DFT results

Crystal, System, Functional, Calculated direct band gap [eV], experimental value
CsCl-type RbI(110) surface, 15.4 Å thick film, HSE06, 4.202, "bulk RbI (rocksalt, Fm-3m): band gap = 6.1 eV"